First-principles data

Compound, Symmetry, Case, Method, Remark, Result, measured
CuTi, Pmma, -, PET-OMat-S (machine-learned potential), doubtful: it relaxed to a cell whose proportions differ from the given one's by over 8%, formation energy -0.08 eV atom⁻¹, CuTi (P4/nmm): formation enthalpy = -22.25 kJ/mol (calorimetry)
Re₂VNb, Fm3̄m, -, HSE06, -, B0 299 GPa, -
Bi₃SbTe₆, Cm, -, MACE-MPA-0+D3(BJ) (machine-learned potential), -, cell volume per atom 34.0 Å3/atom, -
GaNb, Cmcm, -1.5% biaxial strain parallel to (010), HSE06, without LO-TO splitting, highest optical phonon frequency at Γ 317 cm⁻¹, -
PdIn6, P4/mmm, -, BEEF-vdW, -, cell volume per atom 26.7 Å3/atom, -
Co3RhO8, R-3m, -, rVV10, doubtful, elastic constant C44 3.60 GPa; frequency of the highest optical mode at Γ in the computed cell 575.3 cm⁻¹; excess enthalpy over a mechanical mixture of R3̄m CoO₂ and R3̄m RhO₂ 17.59 meV/atom; Poisson's ratio νH in the Hill approximation 0.330, -
RhAuO₂, P6₃/mmc, -, r2SCAN, -, min. optical phonon freq. at Γ (imag. as negative) 44.89 cm⁻¹, -
CdHgZn2Te4, Cm, -, r2SCAN, -, direction-averaged hole mass mh (harmonic mean) 0.165 m_e; frequency of the highest optical mode at Γ in the computed cell 175.3 cm⁻¹; excess enthalpy over a mechanical mixture of Cm HgZnTe₂ and Cm CdZnTe₂ 0.639 meV/atom, -
15R-silicon carbide, -, 15 GPa, r2SCAN, -, min. optical phonon freq. at Γ (imag. as negative) 171.2 cm⁻¹; ⟨ε∞⟩ 6.479; isotropically averaged refractive index n(λ → ∞) 2.545; birefringence (ne − no) 0.045, "SiC (15-layer polytype, R3m): size of the birefringence = 0.0474 (doped, at 584 nm, interference fringes in a prism); SiC (15R, R3m) at ambient pressure: electronic permittivity = 6.52 (in the basal plane, 300 K), refractive index = 2.65 (in the basal plane)"
AlClBrI, P2₁/m, -, PET-MAD-S 1.6+D3(BJ) (machine-learned potential), -, min. optical phonon freq. at Γ (imag. as negative) 24.12 cm⁻¹, -
InGaP2, Pmn21, -, r2SCAN, -, mass density 4.472 g/cm³; mean nearest-neighbour distance 2.406 Å; lattice parameter a 3.994 Å; b lattice parameter 6.976 Å; cell parameter along the c axis 6.570 Å; mean distance d_avg of the 4 nearest atoms from the P site 2.462 Å, -
GaInAg₂Te₄, I4̄, -, PBEsol, -, min. optical phonon freq. at Γ (imag. as negative) 30.68 cm⁻¹, -
SrCaZrPbO6, R3, "+1.6% uniaxial strain along [1-100], other dimensions held", r²SCAN+rVV10, -, "calculated direct gap Eg,dir 2.976 eV", -
InSbF₆, C2/m, shear strain of +1.5% between the [100] and [010] directions, r2SCAN, -, min. optical phonon freq. at Γ (imag. as negative) 47.45 cm⁻¹; ⟨ε∞⟩ 2.594; isotropically averaged refractive index n(λ → ∞) 1.611, -
SnZrTiC, P6₃mc, -, r2SCAN, -, cell volume per atom 16.5 Å3/atom, -
GeSiC2, P-6m2, +0.5% uniaxial strain along [11-20], r²SCAN+D3(BJ), -, min. optical phonon freq. at Γ (imag. as negative) 42.14 cm⁻¹, -
ZnSiN2, I-42d, -, r2SCAN, -, calculated band gap Eg 3.76 eV, -
AlGa₂Sb₂As, Imm2, -, HSE06, -, calculated band gap Eg 1.29 eV, -
AgSn4, I4/mmm, -, PBEsol, -, B0 59 GPa, -
BiCsSeTe, R3m, -, PET-MAD-S 1.6 (machine-learned potential), -, formation energy -0.83 eV atom⁻¹, -
alpha-yttrium dicarbide, -, -1% [110] uniaxial strain, r2SCAN, -, average transverse strain 0.132 %, -
Al₅Ir₄Ta, P4/mmm, -, r²SCAN+rVV10, -, N(E) within ~0.2 eV of EF 0.203 states/eV per atom, -
Ga₅InAs₆, P3m1, in the unit cell of InGa₅P₆, BLYP+D3, -, calculated band gap Eg 0.62 eV, -
V3AgCu, I4mm, -, PBEsol, without LO-TO splitting, highest optical phonon frequency at Γ 312 cm⁻¹, -